compound; symmetry; method; remark; result; expt.
NaCl-type LaO; -; GGA-PBE; -; magnetic moment 0.0 μB/atom; -
YVI6; R-3; r²SCAN+rVV10; -; "maximum on-site magnetic moment 2.02 μB; volume magnetization μ_0M 0.08 T; lowest energy among non-FM spin configurations, referenced to FM 5 meV per magnetic atom"; -
KCrOCl4; I4; r²SCAN+U; -; density 2.14 g/cm3; -
Tl2PS3; P-1; HSE; -; computed direct gap E_g^dir 2.86 eV; -
LiGaS2; Pna21; G0W0 with the Wannier-Mott model (from r²SCAN); with the binding by the Wannier-Mott model; computed optical band gap (G0W0-BSE) 4.79 eV; optical gap 4.02 eV (at 80 K, from a Tauc plot of absorption, on a single crystal)
EuOCl; R-3m; the free ion's multiplets; -; theoretical free-ion effective moment per f ion at 300 K 3.1 μB; -
β-LiAl; Fd-3m; GGA-PBE; -; E_form -0.2 eV atom⁻¹; formation enthalpy -13 kcal/mol (298 K)
Nb2SeI6; C2/c; HSE; -; computed direct gap E_g^dir 1.44 eV; -